Compound, Symmetry, System, Theory, Remark, Result, measured
tetragonal calcium titanium oxide, -, uniaxial [001] strain of -2.25%, SCAN0, -, computed band gap 4.89 eV, "unstrained CaTiO3 (Pnma): band gap 3.51 eV (powder, 295 K, UV-vis)"
cesium hydrogen sulfide (CsHS), P21/m, same cell size and shape as CsHSe, HISS, -, computed smallest direct gap 4.473 eV; hole mass (harmonic mean over directions) 1.499 m_e, -
IrMoO6Ru, P3m1, -, PBEsol, -, density of states within about 0.2 eV of the Fermi level 0.290 states/eV per atom; spin polarisation near the Fermi level -5.11 %; largest spin moment on one atom 1.080 μB, -
Al2OSc6, Fm-3m, -, vdW-DF2, -, energy of formation -0.96 eV/atom, -
wadsleyite (Mg2SiO4), Imma, -, PBEsol, -, computed smallest direct gap 4.695 eV, Mg2SiO4 (Pnma): optical gap 8.4 eV (optical absorption and reflectivity)
cubic antiperovskite Ba3OSn, -, -, MACE-MPA-0 (machine-learned potential), -, lowest optical phonon at the zone centre (negative if imaginary) 44.73 cm⁻¹, -
ordered Ge0.9Sn0.1, I-4, -, HSE06, -, computed band gap 0.56 eV, "Ge0.9Sn0.1 (alloy, Fd-3m): smallest direct gap 0.53 eV (film, 59 nm, 82 K, photovoltage spectroscopy)"
Al2Fe8Si, C2/m, "AFM, alternating (010) planes", rMS-RPBEl, -, net moment 0.00 μB/atom, -
La3Pb4, Immm, -, MACE-MPA-0 (machine-learned potential), without LO-TO splitting, top optical phonon 120 cm-1, -
In2Al4As5Bi, P3m1, -0.75% biaxial strain in the (0001) plane, OFR2, -, volume 25.5 Å³/atom, -
Br2Cl4KMoRb, C2, uniaxial [001] strain of +1.2%, r2SCAN, -, longest distance from Rb to its first shell of neighbours 3.719 Å; mean transverse strain -0.356 %, -
NScTi2, P63/mmc, -, r2SCAN, -, computed band gap 0.00 eV, -
CoRu5Sn6, C2/m, -, HISS, -, net moment 0.45 μB/atom, -
calcium orthostannate (Ca2SnO4), Pbam, +2% equibiaxial strain in (100), HSE06, -, computed band gap 4.37 eV, unstrained Ca2SnO4 (Pbam): band gap 5.05 eV
Na2H4GaO4Cl, P4/nmm, -, MACE-MPA-0+D3(BJ) (machine-learned potential), -, lowest optical phonon at the zone centre (negative if imaginary) 49.02 cm⁻¹, -
Sr2Co3O5, Cmmm, -, PBEsol, doubtful, volume 12.6 Å³/atom, -
SeSnTe, Pmn21, -, SCAN+rVV10, -, energy of formation -0.11 eV/atom, -
RuIn2, P4/mmm, -, MACE-MPA-0 (machine-learned potential), -, volume 21.6 Å³/atom, -
AuCuI6Rb2, I4/mmm, -, CAM-B3LYP, -, computed smallest direct gap 3.751 eV, -
ordered MoS0.5Te1.5, Pm, -, vdW-DF, -, density of states within about 0.2 eV of the Fermi level 0.321 states/eV per atom, -
Au4Sb4Sr, I4/m, -, SOGGA, -, density of states within about 0.2 eV of the Fermi level 0.295 states/eV per atom, -
Hg2SiTe4, P1, -, TM, doubtful: it includes the strain energy of another functional's geometry, energy relative to the I-4 order 55.52 meV/atom, -
Fe5NiPt4, P4/mmm, -, PBEsol, -, volume 12.9 Å³/atom, -
BaNaAlF6, P312, at 1.5 GPa, evGW0@r²SCAN, -, computed band gap 11.42 eV, -